Simulation summary

Q: What does PBE give for orthorhombic PbZrO3 (space group Amm2) (ε_[100] = -1.6%, uniaxial)?
A: The cell length a is 4.087 angstrom, the lattice constant b is 5.944 angstrom, the unit cell dimension c is 6.100 angstrom, the density is 7.763 g cm⁻³, the mean NN distance is 2.097 angstrom and the minimum first-shell coordination distance d_min of Pb is 2.361 angstrom.
In the lab, PbZrO3 (Amm2) shows a = 4.134, b = 5.89, c = 5.897 Å (diffraction, on the paper's own axes). In the lab, unstrained PbZrO3 (Pbam) shows a density of 8.3 g/cm³.

Q: What does PBE give for a 2D sheet of PdPtAsI (+2% equibiaxial in-plane strain)?
A: The density of states N(E) averaged over approximately E_F ± 0.2 eV is 0.362 states/eV per atom.

Task: estimate the r2SCAN result for monoclinic In3As2Sb (space group P2/m).
Answer: cell length a 7.065 angstrom, lattice constant b 4.128 angstrom, unit cell dimension c 10.22 angstrom, density 6.864 g cm⁻³, mean NN distance 2.863 angstrom and lattice parameter β (conventional cell) 90.42 deg

Q: What does PBE give for cubic Cs2AgLaCl6 (space group Fm-3m)?
A: The K_0 is 22 GPa.

Q: What does PBE+U give for orthorhombic Dy2Gd2B5 (space group Pbam)?
A: The cell length a is 5.797 angstrom, the lattice constant b is 15.06 angstrom and the unit cell dimension c is 3.856 angstrom.

Task: estimate the PBE result for CuCo7 (space group P4/mmm).
Answer: atomic volume 11.0 A^3/atom

Q: What does HSE06@PBE give for Sr2GaTaO6 (space group I4/m)?
A: The theoretical band-gap energy is 5.91 eV.

Task: estimate the PET-OMat-S (machine-learned potential) result for rhombohedral Sr2STe (space group R-3m).
Answer: formation enthalpy -1.91 eV/atom

Task: estimate the PET-OMat-S (machine-learned potential) result for HfVSi2 (space group R-3m).
Answer: formation enthalpy -0.34 eV/atom

Q: What does PBEsol give for orthorhombic Co2PtNi (space group Cmmm)?
A: The net magnetization is 1.11 μB/atom.

Q: What does PBE give for rhombohedral Na2HCl (space group R-3m)?
A: The orientationally averaged effective hole mass (harmonic average) is 2.093 m_e, the Voigt–Reuss–Hill shear modulus is 12.40 GPa, the VRH-averaged elastic modulus E is 31.27 GPa, the elastic stiffness coefficient c11 is 37.85 GPa and the elastic stiffness coefficient c12 is 16.26 GPa.

Q: What does PBE give for monoclinic MnFe2 (space group C2/m)?
A: The density of states N(E) averaged over approximately E_F ± 0.4 eV is 1.095 states/eV per atom and the largest single-site spin moment (m_max) is 1.461 μ_B.

Task: estimate the PBEsol result for L12 AuCu3 (space group Pm-3m) (under biaxial strain of -0.8% in the (001) plane).
Answer: density of states N(E) averaged over approximately E_F ± 0.2 eV 0.283 states/eV per atom, strain energy 0.743 meV/atom and average of the two in-plane principal stresses (tension taken as positive) -1.261 GPa

Task: estimate the PBEsol result for orthorhombic HfTiNb2N4 (space group Pmm2) (under biaxial strain of -1.5% in the (001) plane).
Answer: density of states N(E) averaged over approximately E_F ± 0.2 eV 0.411 states/eV per atom, strain energy 8.898 meV/atom and average of the two in-plane principal stresses (tension taken as positive) -8.947 GPa

Q: What does PBE give for monoclinic TiV2TaO8 (space group Pm) (constrained to the TiNb2TaO8 lattice)?
A: The net magnetization is 0.25 μB/atom.

Task: estimate the rSCAN result for CaF2-type CoSi2 (under biaxial strain of -1.5% in the (111) plane).
Answer: density of states N(E) averaged over approximately E_F ± 0.2 eV 0.315 states/eV per atom and average Fermi velocity 8.023 10⁵ m/s